First-principles data

SbAsO$_3$ (Pbca)
functional: r²SCAN+rVV10
atomic volume: 16.2 Å³ per atom
observed: SbAsO3 (P21/c): volume 16.22 Å³/atom (diffraction)

HgGaF$_4$ (P2$_1$/c)
functional: r2SCAN meta-GGA
ρ: 6.24 g/cm3
ΔE vs. competing phases: 18 meV per atom
energy of cohesion: 3.51 eV per atom

Ag2SrCaCl6 (R-3), temperature: 300
functional: PET-OMAD, anharmonic (SCPH) (on a structure that the potential relaxed and DFT didn't)
lowest static phonon frequency in the supercell at 300 K (SCPH, machine-learned potential): 18 cm-1
lowest cell-doubling ω$_{static}$ (SCPH, 300 K, MLIP): 21 cm-1
anharmonicity measure σ^A at 300 K (SCPH, MLIP): 0.45
MLIP-based SCPH lattice vibrational free energy at 300 K: -53.0 meV per atom
minimum T with no imaginary phonon modes (SCPH + MLIP): 0.0 K

NaMo$_2$S$_4$ (Pnnm)
functional: r2SCAN meta-GGA
width of the transparency window above the lowest plasmon: 0.00 eV
spectral width of the hyperbolic region: 0.00 eV
C*: 10
CIE L*: 64
CIE a*: -2
b*: -9

PbReO4I (R3)
functional: HSE06 hybrid DFT
theoretical energy band gap: 3.35 eV

KLiSiF6 (P312)
functional: r²SCAN+rVV10
frequency of the lowest-lying optic mode at the zone centre: 96 cm-1
highest zone-centre vibrational frequency including the LO shift: 845 cm-1

SrAl(HF$_2$)F$_4$ (C2)
functional: HSE06 hybrid DFT
theoretical minimum direct band gap: 9.26 eV

CaLaRu$_4$B$_4$ (P4/mmm)
functional: r²SCAN+rVV10
theoretical energy band gap: 0.00 eV